Calculated properties

Sc4Bi3Te (Cmmm) was studied in PET-MAD-S 1.6 (machine-learned potential), where its atomic volume equals 26.9 Å^3/atom.
mercuric molybdate (C2/c, no. 15) (biaxially strained by +2.4% in the (100) plane) was studied in MACE-MPA-0 (machine-learned potential), where its atomic volume equals 15.5 Å^3/atom. When unstrained HgMoO4 (C2/c) is measured, the volume is 13.58 Å³/atom (diffraction).
Al6Si5 (R-3c) was studied in r²SCAN, where its atomic volume equals 19.2 Å^3/atom.
Within PBEsol, Na3InP2O8 (C2/m, no. 12) is found to have an atomic volume of 11.9 Å^3/atom. In the lab, Na3InP2O8 (P21/m) shows a volume of 11.85 Å³/atom (diffraction).
ordered ZnS0.5Se0.5 (P3m1, no. 156) (biaxially strained by +1% in the (0001) plane) was studied in OFR2, where its atomic volume equals 21.1 Å^3/atom.
Within HSE06, Sc2MnAgC (P4/mmm, no. 123) (under uniaxial strain of +0.5% in the [001] direction) is found to have an atomic volume of 16.7 Å^3/atom.
Within r²SCAN+rVV10, Cu3Sn (P63/mmc) (-1.5% biaxial strain in the (11-20) plane) is found to have an atomic volume of 13.7 Å^3/atom. Experimentally, unstrained Cu3Sn (Cmcm) has a volume of 14.27 Å³/atom (293 K, diffraction).
SrCaCuGa (R3m, no. 160) was studied in r²SCAN+rVV10, where its atomic volume equals 30.3 Å^3/atom.
Within r²SCAN, KCuSe (P-6m2, no. 187) is found to have an atomic volume of 24.2 Å^3/atom. In experiments on KCuSe (P63/mmc), the volume is 24.06 Å³/atom (diffraction).
Zr8Pt2AgAu (I4/mmm, no. 139) was studied in PBEsol, where its atomic volume equals 20.0 Å^3/atom.
Within r²SCAN+SOC, MgWN2 (P63mc) is found to have an atomic volume of 10.8 Å^3/atom.
Within LDA, CaAgZnSi2 (I-4m2, no. 119) is found to have an atomic volume of 17.5 Å^3/atom.
Within HSE06, ordered In0.6Al0.4Sb (I-4m2, no. 119) is found to have an atomic volume of 32.7 Å^3/atom.
rock-salt CaTe (Fm-3m) was studied in r²SCAN, where its atomic volume equals 32.6 Å^3/atom. In experiments on it, the volume is 31.93 Å³/atom (diffraction).
Within PBEsol, TaVGa2 (Amm2) (+0.8% biaxial strain in the (001) plane) is found to have an atomic volume of 15.2 Å^3/atom.
FrYTe2 (P63/mmc, no. 194) was studied in r²SCAN, where its atomic volume equals 40.6 Å^3/atom.
Within r²SCAN, GaAl2P3 (Immm, no. 71) is found to have an atomic volume of 16.4 Å^3/atom.
CuZnGaSe3 (Cm, no. 8) was studied in HISS, where its atomic volume equals 22.2 Å^3/atom.
Within PET-MAD-S 1.6 (machine-learned potential), SrPt2Zn3 (P6/mmm, no. 191) is found to have an atomic volume of 18.5 Å^3/atom.
ordered Sr0.5Ca0.5Te (P4/mmm, no. 123) was studied in MS0, where its atomic volume equals 35.7 Å^3/atom.
Within LDA, ScZn3InO6 (R3m, no. 160) (at p = 2 GPa) is found to have an atomic volume of 11.9 Å^3/atom.
Within Stillinger-Weber (force field), cadmium monosulfide (R3m, no. 160) is found to have an atomic volume of 24.8 Å^3/atom. Experiment gives CdS (F-43m) a volume of 24.81 Å³/atom (diffraction).
SnGeSi6 (Pmm2) (at 4 GPa) was studied in HSE06, where its atomic volume equals 21.1 Å^3/atom.
tetragonal Heusler FeRh2Sb was studied in r²SCAN, where its atomic volume equals 14.9 Å^3/atom.
Sr2NiZnN (P4/mmm, no. 123) was studied in r²SCAN, where its atomic volume equals 21.1 Å^3/atom.
Within r²SCAN+SOC, Sc8Zr2ZnIn (I4/mmm, no. 139) is found to have an atomic volume of 23.2 Å^3/atom.
La3ScS4 (Pm-3m, no. 221) was studied in r²SCAN-L, where its atomic volume equals 23.8 Å^3/atom.
Within r²SCAN, K2PtTe2 (Cmc21) is found to have an atomic volume of 33.6 Å^3/atom.
KCuTe (P63/mmc, no. 194) was studied in LDA, where its atomic volume equals 26.5 Å^3/atom. Measurements on KCuTe (P63/mmc) find a volume of 28.57 Å³/atom (diffraction).
Within PBEsol, Ba2Cd2Au4LiZn (C222, no. 21) is found to have an atomic volume of 23.7 Å^3/atom.
NbVN2 (Imm2) (+2.4% uniaxial strain along [001]) was studied in PBEsol, where its atomic volume equals 9.7 Å^3/atom.
MgLaGa2 (P4/mmm) was studied in rev-vdW-DF2, where its atomic volume equals 23.2 Å^3/atom.